Computed values

- InSiTe3 (space group C2/m): hybrid DFT (HSE06) theoretical smallest direct gap 1.196 eV
- Br$_2$NbSe$_2$ (space group C2/m): HSE06+D3 theoretical smallest direct gap 1.915 eV
- GeSi$_3$ (space group P$\bar{6}$m2), (0001) plane strained biaxially by -3%: r2SCAN-L theoretical smallest direct gap 1.477 eV
- BaBrKSe (space group P4/mmm), constrained to the KBaSeCl lattice: M06-2X theoretical smallest direct gap 5.239 eV
- In2AlGaSe6 (space group P1), at 4 GPa: r2SCANh theoretical smallest direct gap 2.085 eV
- zinc-blende magnesium telluride, +1% axial strain in the [110] direction: DSH theoretical smallest direct gap 3.670 eV; vs experiment: unstrained MgTe (F-43m): band gap 3.6 eV
- Pb4Cd2S3Se3 (space group C2/m), +0.75% uniaxial strain along [010]: mTASK theoretical smallest direct gap 1.538 eV
- S$_2$Se$_4$Sn$_2$Ti (space group P$\bar{3}$m1), (0001) plane strained biaxially by +3%: CAM-B3LYP theoretical smallest direct gap 3.417 eV
- GaGeP (space group P3m1): PBEsol0 theoretical smallest direct gap 2.197 eV
- chalcopyrite-type zinc tin diphosphide, P = 2 GPa: revTPSS theoretical smallest direct gap 1.092 eV; vs experiment: ZnSnP2 (chalcopyrite, I-42d) at ambient pressure: band gap 1.66 eV (at Γ)
- BInN$_2$ (space group P$\bar{4}$m2), (110) plane strained biaxially by +0.75%: DFT-PBEsol theoretical smallest direct gap 0.675 eV
- Cs$_2$K$_2$P$_2$Zn (space group R$\bar{3}$m): vdW-DF3-opt1 theoretical smallest direct gap 1.080 eV
- CsGaF4 (space group P4/mmm): hybrid DFT (HSE06) theoretical smallest direct gap 8.095 eV
- As$_2$S$_3$ (diarsenic trisulfide) (space group C2/m): HSE12 theoretical smallest direct gap 1.801 eV; vs experiment: As2S3 (phase not stated): smallest direct gap 2.9 eV (single crystal, 10 K, strong direct-transition edge, optical absorption)
- CdPbSe$_4$Sn$_2$ (space group C2/m), (010) plane strained biaxially by +1.5%: DFT-PBEsol theoretical smallest direct gap 0.395 eV
- Sn2PtSe6 (space group P-31m), +1.5% biaxial strain in the (0001) plane: hybrid DFT (HSE06) theoretical smallest direct gap 1.524 eV
- SiGe7 (space group P-4m2), at 2 GPa: hybrid DFT (HSE06) theoretical smallest direct gap 1.084 eV
- WO$_3$ (tungstic oxide) (space group Pbcn): hybrid DFT (HSE06) (remark: doubtful: two programs disagree under PBEsol) theoretical smallest direct gap 2.742 eV; vs experiment: WO3 (P21/c): smallest direct gap 3.5 eV (direct optical gap, photoelectrochemical)
- AgLaPbSeTe$_2$ (space group Cmcm): LAK theoretical smallest direct gap 1.619 eV
- BiTaO$_4$ (bismuth orthotantalate) (space group I4$_1$/a): DFT-PBEsol theoretical smallest direct gap 3.512 eV; vs experiment: BiTaO4 (P-1): band gap 2.77 eV (powder, UV-visible diffuse reflectance)
- Al$_5$As$_2$P$_3$ (space group R3m), (0001) in-plane biaxial strain of +2.4%, no out-of-plane cell relaxation: rSCAN theoretical smallest direct gap 2.481 eV
- Cs3PS3 (space group R3m), +1.5% uniaxial strain along [1-100]: hybrid DFT (HSE06) theoretical smallest direct gap 3.480 eV, energy relative to the unstrained cell 0.166 meV/atom, uniaxial stress, positive in tension 0.132 GPa
- MgLu2SiO6 (space group R-3): hybrid DFT (HSE06) theoretical smallest direct gap 6.968 eV
- KRb2F3 (space group I4/mmm): hybrid DFT (HSE06) theoretical smallest direct gap 5.078 eV
- Sb$_2$Se$_2$Te (space group R$\bar{3}$m), -1% axial strain in the [0001] direction: r2SCANh theoretical smallest direct gap 0.612 eV
- ZnSiN$_2$ (zinc silicon nitride) (space group P3m1), P = 3 GPa: r2SCAN0 theoretical smallest direct gap 3.154 eV
- NaLi2LaSb2 (space group P-3m1): sX-LDA theoretical smallest direct gap 1.047 eV
- CdSeTe$_3$Zn$_3$ (space group Amm2), (010) in-plane biaxial strain of +1%, no out-of-plane cell relaxation: hybrid DFT (HSE06) theoretical smallest direct gap 1.702 eV
- Al$_2$As$_2$In$_3$P$_3$ (space group Imm2): DFT-PBEsol theoretical smallest direct gap 0.963 eV
- CSe$_2$ (carbon diselenide) (space group Cmce), P = 3 GPa: HISS theoretical smallest direct gap 2.459 eV
- ilmenite-type ZnTiO3 (space group R-3), -1.2% biaxial strain in the (0001) plane: HISS theoretical smallest direct gap 5.561 eV; vs experiment: unstrained ZnTiO3 (R-3): band gap 3.1 eV
- BLaN$_2$ (space group R$\bar{3}$m): M08-HX theoretical smallest direct gap 6.556 eV